Calculated properties

## rock-salt PbSe (Fm-3m)
PBEsol results
volume: 28.4 Å³/atom
lab value: volume 28.67 Å³/atom (298 K, diffraction)

## CaB2O4 (Cccm)
r2SCAN results
mean electron effective mass: 1.20 m_e

## SnPb3Se3Te (R3m), (0001)-plane biaxial strain: -2%
GFN1-xTB (tight binding) results
remark: without LO-TO splitting
highest zone-center phonon frequency: 203 cm-1

## ReSSe (C2/m)
LDA results
volume: 17.5 Å³/atom

## MnIrPtAu (Pmmm)
HSE06 results
volume: 15.3 Å³/atom

## MgHg3Te4 (P-43m)
HSE06 results
remark: doubtful: it includes the strain energy of another functional's geometry
energy of mixing from HgTe and MgTe in the F-43m structure: 8.716 meV/atom

## SiO2 (I-42d)
AFQMC results
cohesive energy: 6.483 eV/atom
lab value: SiO2 (amorphous, silica glass): cohesive energy 6.42 eV per atom (mean atomisation enthalpy)

## MgCu2In (Fm-3m)
PET-OMAD-S (machine-learned potential) results
remark: without LO-TO splitting
highest zone-center phonon frequency: 246 cm-1

## Ta3C2 (R-3c)
r2SCAN results
density of states within about 0.2 eV of the Fermi level: 0.448 states/eV per atom

## SrNa2SbF (P4/mmm)
AK13 results
mean electronic relative permittivity: 5.479
long-wavelength refractive index (mean over directions): 2.341

## SnNiCu2 (P4/mmm)
MS-B86bl results
formation energy: -0.07 eV/atom
lab value: SnNiCu2 (alloy, Fm-3m): formation enthalpy -56.39 kJ/mol (298 K, tin solution drop calorimetry)

## GaInZnTe4 (I-4)
DD-RSH-CAM results
theoretical band gap: 1.52 eV